Compound & Symmetry & Method & Remark & E_form [eV/atom] & lab value \\
\hline
BiCa2SbO6 & No. 12 & SevenNet-0+D3(BJ) (machine-learned potential) & - & -2.18 & - \\
Al5Ga2N7 & No. 160 & r2SCAN & - & -1.33 & - \\
V2TiS4Se2 & No. 164 & rVV10 & - & -1.02 & - \\
Rb3SeO4H & No. 215 & MACE-MPA-0 (machine-learned potential) & - & -1.25 & - \\
Cd2BaRb2O4 & No. 12 & LDA & doubtful: it includes the strain energy of another functional's geometry & -1.69 & - \\
InPtRhSc & No. 119 & r2SCAN & - & -0.98 & - \\
AuIn2Pd2Sb & R-3m & PET-OMAD-S (machine-learned potential) & - & -0.36 & - \\
Zr2Au4ZnAl & P-3m1 & r2SCAN & - & -0.56 & - \\
Rb2Mg2PAs & P4mm & LAK & - & -0.75 & - \\
scheelite-type strontium molybdate & - & SOGGA11 & doubtful: it includes the strain energy of another functional's geometry & -2.26 & formation enthalpy -2.674 eV/atom (powder, 298.15 K, solution calorimetry) \\
Mo2NbHf & No. 6 & PET-OMat-S (machine-learned potential) & - & 0.01 & - \\
GaTl3Sr2P4 & No. 8 & r2SCAN & - & -0.55 & - \\
Ir2Mg3 & P-3m1 & HSE06 & - & -0.16 & - \\
RhYLaGe & No. 38 & PBEsol & - & -0.82 & - \\
Li2ZrY & No. 225 & HSE06 & - & 0.37 & - \\
AuIrSr2C & No. 123 & HSE06 & doubtful: it includes the strain energy of another functional's geometry & -0.39 & - \\
KRhF6 & R-3 & GAM & - & -1.87 & - \\
B3As2Sb & No. 156 & SCAN+rVV10 & - & 0.13 & - \\
Y2LuAlS6 & R3 & optB88-vdW & - & -2.06 & - \\
RhV4 & No. 87 & HSE06 & - & -0.37 & - \\
SnY6SiC2 & No. 225 & PET-MAD-S 1.6 (machine-learned potential) & - & -0.72 & - \\
La2Pd4Pt3AuAg2 & Pm & r2SCAN & - & -0.67 & - \\
Ga3ZnLa & No. 107 & HSE06 & - & -0.58 & - \\
Cu2Rb2SeTe & No. 187 & AM05 & doubtful: it includes the strain energy of another functional's geometry & -0.52 & - \\
MoTa5 & No. 12 & PET-OMat-S (machine-learned potential) & - & -0.07 & - \\
PdCs2H2 & No. 139 & LDA & - & -0.44 & - \\
ZrHfSe4 & No. 12 & OFR2 & doubtful: it includes the strain energy of another functional's geometry & -1.46 & - \\
Zn2BeMgS4 & No. 156 & PBEsol & - & -0.99 & - \\
K2Cs2OAt2 & No. 139 & r2SCAN & - & -1.56 & - \\
MnP-type ZrTe & Pnma & r2SCAN & - & -1.02 & - \\
Al4Zn3La2Mg & No. 115 & r2SCAN & - & -0.43 & - \\
Cs2SeCl4Br2 & No. 139 & LDA & doubtful: it includes the strain energy of another functional's geometry & -1.35 & - \\